Computed values

* tetragonal CuMnKAs<sub>2</sub> (I-4m2): r2SCAN density 4.63 g/cm³, energy above competing phases 5 meV/atom, cohesive energy 3.20 eV/atom, states at Fermi level 0.32 per eV per atom
* hexagonal MoNbH<sub>2</sub> (P-6m2): r2SCAN formation energy 0.0 eV/atom
* trigonal RhLaBa (P-3m1): PBE density 5.20 g/cm³, energy above competing phases 156 meV/atom, cohesive energy 4.27 eV/atom, states at Fermi level 1.12 per eV per atom
* Co2Fe3VO8 (C2/m): r²SCAN+U formation energy -1.7 eV/atom
* orthorhombic SbBr<sub>4</sub>Cl (Cmcm): HSE06 calculated least direct gap 1.60 eV
* Ba4P2Te (R-3m): HSE06 calculated band gap 1.9 eV
* CaZnH4 (Cmcm): r2SCAN calculated band gap 3.4 eV
* tetragonal Be<sub>2</sub>Ir<sub>2</sub>Lu (I4/mmm): r2SCAN formation energy -0.7 eV/atom
* monoclinic potassium tin trichloride (KSnCl<sub>3</sub>) (P2<sub>1</sub>/m): r²SCAN+rVV10 formation energy -1.7 eV/atom
* rhombohedral CuBaRbC<sub>4</sub> (R3m): HSE06 volume 30 Å³/atom
* tetragonal copper(II) metavanadate (CuV<sub>2</sub>O<sub>6</sub>) (I4<sub>1</sub>22): r2SCAN volume 33 Å³/atom
* KEr2CuSe4 (Cmcm): r2SCAN formation energy -1.8 eV/atom
* cubic BiAgLi<sub>2</sub> (F-43m): HSE06 formation energy -0.4 eV/atom
* KTaTe3 (Cmc21): r²SCAN+rVV10 calculated band gap 0.0 eV
* trigonal potassium fluoroboratoberyllate (KBe<sub>2</sub>(BO<sub>3</sub>)F<sub>2</sub>) (P321): r2SCAN formation energy -3.0 eV/atom
* orthorhombic barium cerium oxide (BaCeO<sub>3</sub>) (Imma): HSE06 calculated least direct gap 4.12 eV; vs measured: BaCeO3 (Pnma): optical gap 4.1 eV (at an unstated temperature, by optical absorption spectroscopy)